When MoW2S9 (Cmmm) (at 3 GPa) is calculated with GFN1-xTB (tight binding), the volume per atom is 26.5 A^3/atom.
When rock-salt BaS (Fm-3m) (at 0.5 GPa) is calculated with r2SCAN, the volume per atom is 32.7 A^3/atom. Experimentally, BaS (Fm-3m) at ambient pressure has a volume of 32.58 Å³/atom (diffraction).
We ran r²SCAN+SOC on HgIn (R-3m) (+1.2% biaxial strain in the (0001) plane) and found that its volume per atom is 25.5 A^3/atom. As measured, unstrained HgIn (R-3m) has a volume of 24.25 Å³/atom (diffraction).
When tetragonal TiPb₉O₁₁ (#75) is calculated with PET-OMat-S+D3(BJ) (machine-learned potential), the volume per atom is 18.4 A^3/atom.
When chalcopyrite ZnSnAs2 (I-42d) (at 1.5 GPa) is calculated with PBE, the volume per atom is 25.6 A^3/atom. Measurements on ZnSnAs2 (I-42d) at ambient pressure find a volume of 25.04 Å³/atom (diffraction).
When orthorhombic VTaZrSc (#25) is calculated with PBE, the volume per atom is 19.2 A^3/atom.
We ran PBE+U on orthorhombic Mn₇Y₂Ba₄O₁₅ (#65) and found that its volume per atom is 14.8 A^3/atom.
When tetragonal ordered Zr₀.₇₅Ti₀.₂₅O₂ (#115) is calculated with SevenNet-0+D3(BJ) (machine-learned potential), the volume per atom is 11.0 A^3/atom.
When orthorhombic Al₃GaAs₃Sb (#44) is calculated with PBEsol, the volume per atom is 24.4 A^3/atom.
When rhombohedral BiRbF₄ (#166) is calculated with SevenNet-l3i5 (machine-learned potential), the volume per atom is 18.9 A^3/atom.
When trigonal Al₂GaP₃ (#156) is calculated with SevenNet-0 (machine-learned potential), the volume per atom is 20.9 A^3/atom.
We ran MACE-MPA-0 (machine-learned potential) on SnSi3 (P-4m2) and found that its volume per atom is 24.0 A^3/atom.